Compound & Symmetry & System & lab value & Method & Remark & Result \\
\hline
TiNbRu$_2$ & Fm-3m & (110) face, 4.4 Å film & - & DFT (PBEsol) & - & surface energy σ 2.35 J m-2 \\
CsKAg$_2$TiTe$_4$ & Pma2 & - & - & DFT (PBEsol) & doubtful & electron effective mass m* 1.45 m₀ \\
HfTa$_3$WC$_5$ & Cm & neutral carbon vacancy defect (site 4 of 5), 30-atom cell, from the pure elements & - & LAK & doubtful: it includes the strain energy of another functional's geometry & formation enthalpy -0.56 eV \\
Re$_2$N & P6$_3$/mmc & oxygen incorporated on the nitrogen sublattice, 1 in 8 & - & DFT (PBEsol) & - & substitutional energy -0.25 eV \\
Ge$_2$Sb$_2$Se$_5$ & P-3m1 & 2D slab, 2 layers & - & DFT-LDA & - & valence band maximum below the vacuum level 5.24 eV \\
Sc$_2$InAlGaN$_5$ & Cm & - & - & PET-OMAD-S+D3(BJ) (machine-learned potential) & - & E$_f$ -1.16 eV atom⁻¹ \\
In$_2$Al$_5$ & R-3m & (11-20) face, 7.7 Å film & - & optB88-vdW & doubtful & DOS within ~0.2 eV of E$_F$ 0.401 states/eV per atom \\
SrRuO$_3$ & Pnma & (001) face, 5.6 Å film & - & DFT (PBE) & - & DOS within ~0.2 eV of E$_F$ 0.462 states/eV per atom; DOS spin polarization near E$_F$ -50.46 % \\
theta-Al$_2$O$_3$ & - & - & volume = 9.37 Å³/atom (diffraction) & DFT (PBEsol) & - & mean atomic volume 9.5 A^3/atom \\
Cd$_6$SSe$_5$ & P3m1 & - & - & DFT (PBE) & - & theoretical widest band gap in the vicinity of the Fermi level 0.667 eV; theoretical HOMO-LUMO gap 0.667 eV \\
Ti$_3$SnSe$_8$ & P-3m1 & 2D slab, 1 layer & - & PET-OMat-S (machine-learned potential) & doubtful: it includes the strain energy of another functional's geometry & E$_f$ -0.87 eV atom⁻¹ \\
SnSb$_2$S$_2$Te$_2$ & R3m & 2D slab, 1 layer & - & HSE06 hybrid DFT & doubtful & electron affinity (EA) 4.72 eV \\